Formula & Symmetry & Case & Functional & Remark & Result & experimental value \\
\hline
rutile-type IrO2 & - & - & phonons alone in PBEsol, at 300 K & - & electron MFP at 300 K 16.3 nm & - \\
ThTe4 & P4/mcc & - & r2SCAN & - & plasmonic FOM (−Re ε/Im ε) at 633 nm 0.00; reflectance (633 nm) 41 %; daylight transmittance at a film thickness of 10 nm 26 % & - \\
Li2SnSe3 & Cc & - & r2SCAN+rVV10 & - & V/N 25 A^3/atom & volume 25.08 Å³/atom (173 K, diffraction) \\
RbH & Cmcm & - & HSE06 & - & V/N 26 A^3/atom & RbH (Fm-3m): volume 27.35 Å³/atom (298 K, diffraction) \\
KBe2(BO3)F2 & R32 & - & r2SCAN & - & magnetic moment 0.0 μB per atom & - \\
TiNb2C & I4/mmm & - & PBE & - & V/N 15 A^3/atom & - \\
ReO3-type ScF3 & - & - & r2SCAN & - & ε_∞ 2.12; min. optical phonon freq. 136 1/cm; highest zone-centre vibrational frequency including the LO shift 665 1/cm; refractive index for light polarised along the slowest principal axis 1.46; largest principal value of Z*(Sc) 3.90 e & - \\
Cs3CdH4F & I4/mcm & - & r2SCAN & - & magnetic moment 0.0 μB per atom & - \\
Rb2LiAlF6 & R-3m & - & r2SCAN & - & V/N 14 A^3/atom & - \\
Mg2SiTe4 & I-4 & - & r2SCAN+rVV10 & - & crystallographic density D_x 4.33 g/cm^3; E_compound − E_competing phases 38 meV/atom; E_coh per atom 3.22 eV per atom & - \\
LiMgIn2 & I4/mmm & - & r2SCAN & - & hyperbolic bandwidth 0.00 eV; CIE 1976 lightness (L*) 86; lowest plasma energy ħω_p over all polarisations 7.45 eV & - \\
CsLaO2 & P6_3/mmc & - & the Bethe-Salpeter equation (on r2SCAN's bands) & - & E_b^BSE (lowest singlet exciton) 0.427 eV; splitting between the lowest singlet and the lowest bright exciton 7 meV; ΔE_ST 35.3 meV & - \\
RhAsO & P2_13 & element: As & PBE & - & As EFG V_zz 23.28 10²¹ V/m²; EFG asymmetry parameter η at As 0.00; arsenic-75 nuclear quadrupole coupling 175.05 MHz; zero-field NQR frequency ν_NQR of ⁷⁵As 87.52 MHz & - \\
CsLuInF7 & P4mm & - & r2SCAN & - & calculated band-gap energy 4.6 eV & - \\
NaGaSeS & Fmmm & - & r2SCAN+rVV10 & - & calculated band-gap energy 2.5 eV & - \\
Ge2O3 & R-3 & - & r2SCAN & - & electron effective mass m* 1.32 m_0 & - \\
LaH4 & I4/mmm & - & r2SCAN+rVV10 & - & charge-current spin polarization P_j (majority spin positive) 0.0 %; root mean square Fermi velocity 5.90 10⁵ m/s; ω_p,min over all directions 3.73 eV; resistivity–MFP product 12.7 10⁻¹⁶ Ω m²; best-axis ρλ product 7.2 10⁻¹⁶ Ω m²; worst-axis ρλ product 20.5 10⁻¹⁶ Ω m² & - \\
epsilon-NiIn & - & - & phonons alone in r2SCAN, at 300 K & - & mean free path of conduction electrons at 300 K with the r2SCAN meta-GGA 16.9 nm & - \\
RbSbSeS & Cc & - & HSE06 & - & calculated band-gap energy 2.2 eV & - \\
AuSiP & P63mc & - & r2SCAN with spin-orbit coupling & - & spin splitting at the bottom of the conduction band with the r2SCAN meta-GGA 92 meV; spin splitting at the top of the valence band with the r2SCAN meta-GGA 0.000 meV; Rashba spin-orbit coupling strength at the top of the valence band in r2SCAN 0.00 eV Å; valence-band-edge valley splitting calculated with r²SCAN 0.000 meV & - \\
BeAl2S4 & I-42m & - & r2SCAN & without LO-TO splitting & ω_max(Γ) 530 1/cm & - \\
PtHgCd & Pmmm & - & r2SCAN & - & crystallographic density D_x 12.78 g/cm^3; E_compound − E_competing phases 47 meV/atom; electronic density of states at the Fermi level N(E_F) 0.30 per eV per atom & - \\
BaSiS3 & P-1 & - & r2SCAN & - & magnetic moment 0.0 μB per atom & - \\
L12 LuAl3 & Pm-3m & - & r2SCAN+rVV10 & - & E_form -0.5 eV per atom & - \\